DFT results

According to optPBE-vdW, Ge3Bi2Te6 in R3m (at 6 GPa) has a volume of 28 Å³ per atom. Experimentally, Ge3Bi2Te6 (R3m) at ambient pressure has a volume of 28.37 Å³/atom (diffraction).

According to r²SCAN, Ti6N6TeS2 in P-31m has a volume of 13 Å³ per atom.

At the r²SCAN level, hexagonal Hf4AlC2As in P-6m2 shows a volume of 16 Å³ per atom.

According to r²SCAN, Ga3AlN2Sb2 in Pm has a volume of 19 Å³ per atom.

According to MACE-MPA-0 (machine-learned potential), rhombohedral Co2NiAl5 in R-3m (at 4.5 GPa) has a volume of 13 Å³ per atom.

At the PET-OMat-S (machine-learned potential) level, tetragonal Y2IrCo in P4/mmm shows a volume of 20 Å³ per atom.

According to GGA-PBEsol, cubic Rb2HgRuF6 in Fm-3m has a volume of 21 Å³ per atom.

At the r2SCAN-L level, NaFeP in P4/nmm (at 3 GPa) shows a volume of 15 Å³ per atom.

According to GGA-PBEsol, tetragonal LiAg4Zn4 in I4/mmm has a volume of 15 Å³ per atom.

According to r²SCAN, orthorhombic SrNiPb2 in Cmcm has a volume of 27 Å³ per atom.

At the r2SCAN+D3(BJ) level, C8H10FNO in P-1 shows a volume of 8 Å³ per atom.

According to r²SCAN, trigonal CuLi2IrH6 in P-3m1 has a volume of 10 Å³ per atom.

At the GGA-PBEsol level, V2Pd3 in I4/mmm shows a volume of 14 Å³ per atom.

At the r²SCAN level, tetragonal CrPt9Ag2 in P4/mmm (magnetic moments reversed on every other (100) plane) shows a volume of 15 Å³ per atom.

According to r²SCAN, tetragonal Sr3Si2O7 in I4/mmm has a volume of 11 Å³ per atom.

According to r2SCAN+D3(BJ), monoclinic In2GaTeSe2 in Cm (-1% strain applied along the [100] axis) has a volume of 30 Å³ per atom.

According to r²SCAN, rhombohedral SnAl2C in R-3m has a volume of 16 Å³ per atom.

At the PET-OMAD-S (machine-learned potential) level, rhombohedral WTi2Si2C5 in R3m (at 7.5 GPa) shows a volume of 11 Å³ per atom.

At the GGA-PBEsol level, In4Bi3PS4 in Cm shows a volume of 27 Å³ per atom.

At the r²SCAN level, tetragonal NaClF in I4/mmm ((110) biaxial strain, ε = +1.6%) shows a volume of 17 Å³ per atom.

According to GGA-PBEsol, hexagonal Mn3Se4 in P63/m (magnetic moments reversed on every other (0001) plane) has a volume of 19 Å³ per atom.

At the GGA-PBEsol level, Ag2AuCu5 in Imma shows a volume of 13 Å³ per atom.

At the GGA-PBEsol level, monoclinic ordered Sn2HgS1.5Te1.5 in Pm shows a volume of 29 Å³ per atom.

According to DFT-LDA, tetragonal WSiSe in P4/nmm has a volume of 17 Å³ per atom.

At the r²SCAN level, tetragonal CeNi2P2 in I4/mmm ((100) biaxial strain, ε = -0.8%) shows a volume of 14 Å³ per atom.

According to BLYP, orthorhombic ordered MgS0.25Se0.5Te0.25 in Ama2 has a volume of 29 Å³ per atom.

At the DFT-LDA level, rhombohedral Ag3AsO3 in R3c ((0001) biaxial strain, ε = -0.75%) shows a volume of 13 Å³ per atom.

According to PET-MAD-S 1.6 (machine-learned potential), orthorhombic Sc2Sn3 in Immm has a volume of 24 Å³ per atom.

At the DFT-LDA level, Ga3Te4 in C2/m shows a volume of 27 Å³ per atom.

According to GGA-PBEsol, monoclinic VTi5C6 in C2/m has a volume of 10 Å³ per atom.

According to DFT-LDA, tetragonal CaCrNiAs2 in I-4m2 (magnetic ordering: 120° spiral) (remark: doubtful) has a volume of 16 Å³ per atom.

At the r2SCAN+SOC level, rhombohedral TaTiCo3Cu in R3m shows a volume of 12 Å³ per atom.